Computed values

Mg2 O6 Si1 Zr1 [Pmm2, no. 25], constrained to the Mg2ZrTiO6 lattice by DFT-LDA => calculated VBM–CBM gap 2.6 eV
magnesiochromite (MgCr2O4) by GGA-PBEsol (remark: not the ground state) => calculated VBM–CBM gap 0.8 eV; vs observed: MgCr2O4 (Fd-3m): optical gap = 1.95 eV (nanostructure, diffuse reflectance)
ordered MoS1.25Te0.75 [Pm, no. 6], +2% uniaxial deformation along [010] by HSE06@PBE => calculated VBM–CBM gap 0.7 eV
ordered Cd0.5Hg0.5BrI [P-4m2, no. 115], +1% strain along the [110] axis, no transverse cell relaxation by B3LYP => calculated VBM–CBM gap 2.4 eV
Bi2 Se2 Te1, free-standing 2D crystal, both in-plane lattice constants changed by -1.6% by HSE06@PBE => calculated VBM–CBM gap 1.8 eV
brookite TiO2 by HSEsol => calculated VBM–CBM gap 3.8 eV; vs observed: band gap = 3.2 eV (brookite, approximate)
hexagonal La2O3 [P-3m1], +1.5% biaxial strain in the (0001) plane by GGA-PBE => calculated VBM–CBM gap 3.7 eV; vs observed: unstrained La2O3 (P-3m1): band gap = 5.4 eV (single crystal, optical absorption edge)
Ag1 Au1 Mg1 Sn1 [F-43m, no. 216] by SCAN => calculated VBM–CBM gap 0.0 eV
Ga1 H1 O2 [Pnnm, no. 58] by HSE06@PBE => calculated VBM–CBM gap 4.6 eV; vs observed: Ga1 H1 O2 (Pnma): band gap = 4.9 eV (nanostructure, UV-vis absorption)
F1 H1 K2 [P4/mmm, no. 123], (110) biaxial strain, ε_∥ = +3%, ε_⊥ = 0 by HSE06 hybrid DFT => calculated VBM–CBM gap 5.0 eV
monoclinic HfO2 [P2_1/c, no. 14] by GW (G₀W₀@PBE) => calculated VBM–CBM gap 5.7 eV; vs observed: band gap = 5.8 eV (monoclinic)
GaAlO3 [R-3], +1.5% biaxial strain in the (0001) plane by HSE06@PBE => calculated VBM–CBM gap 5.1 eV; vs observed: GaAlO3 (alloy, R-3c): band gap = 6.45 eV (film, XPS energy-loss onset)
Hf1 O6 Si2 [C222, no. 21], constrained to the GeSi2O6 lattice by HSE06@PBE => calculated VBM–CBM gap 6.3 eV
CuPt-ordered In0.5Ga0.5Sb, (0001) biaxial strain, ε = +1% by DFT-LDA => calculated VBM–CBM gap 0.0 eV; vs observed: unstrained In0.5Ga0.5Sb (alloy, F-43m): band gap = 0.34 eV
Li4CuAsF3 [P6/mmm], +1.5% uniaxial strain along [0001] by GGA-PBEsol => calculated VBM–CBM gap 0.0 eV
O3 Pb1 Ti1 [I4/mcm, no. 140] by HSE06 hybrid DFT => calculated VBM–CBM gap 2.9 eV
Au1 Br2 K1 [P-3m1, no. 164] by HSE03 => calculated VBM–CBM gap 1.9 eV
Hf1 O2 Pb1 S1 [P4/mmm, no. 123], at 6 gigapascals by HSE06@PBE => calculated VBM–CBM gap 2.0 eV
SnPbSi2O8 [Imm2], at 5 GPa by GGA-PBE => calculated VBM–CBM gap 1.5 eV
Mg4 O7 Zn3 [Cm, no. 8], +1.5% uniaxial deformation along [001] by GGA-PBEsol => calculated VBM–CBM gap 2.4 eV
Al1 Ga1 In1 N3 [Cm, no. 8] by PBE0@PBE => calculated VBM–CBM gap 3.1 eV
B2 N3 Sb1 [P6_3/mcm, no. 193] by r2SCAN+rVV10 => calculated VBM–CBM gap 0.8 eV
LiZn [P4/mmm] by GGA-PBEsol => calculated VBM–CBM gap 0.0 eV
Ge1 Mg1 N2 [P2_1/c, no. 14], (010) biaxial strain, ε = -2% by revTPSS => calculated VBM–CBM gap 2.5 eV; vs observed: Ge1 Mg1 N2 (Pna21): band gap = 4.28 eV (film, optical transmittance)
Cu1 Li1 S1 [F-43m, no. 216], at 4 gigapascals by HSE06 hybrid DFT => calculated VBM–CBM gap 2.6 eV; vs observed: Cu1 Li1 S1 (phase not stated): optical gap = 2.5 eV (forbidden direct transition assumed, sputtered film, optical transmission and reflection)
Hf1 O6 Pb1 Sn1 Ti1 [F-43m, no. 216] by GGA-PBE => calculated VBM–CBM gap 2.1 eV
Na2 Nb1 O6 Sb1 [P4/mmm, no. 123] by HSEsol => calculated VBM–CBM gap 2.4 eV
Co1 O4 Pt2 Zn1 [P2/m, no. 10], (100) biaxial strain, ε_∥ = -3%, ε_⊥ = 0 by GGA-PBEsol => calculated VBM–CBM gap 0.0 eV
C1 Ge3 Ru4 [R3, no. 146] by optB88-vdW (remark: doubtful: the gap is so narrow that the bands may be crossed or inverted) => calculated VBM–CBM gap 0.1 eV
F1 H3 Na4 [P4/mmm, no. 123] by PBEsol0 => calculated VBM–CBM gap 5.7 eV
Cu5 In3 O4 [C2, no. 5], (001) biaxial strain, ε_∥ = +2%, ε_⊥ = 0 by GGA-PBEsol (remark: doubtful: the gap is so narrow that the bands may be crossed or inverted) => calculated VBM–CBM gap 0.1 eV
Al1 Ga2 P3 [I-4m2, no. 119], at 4 gigapascals by GLLB-SC => calculated VBM–CBM gap 2.6 eV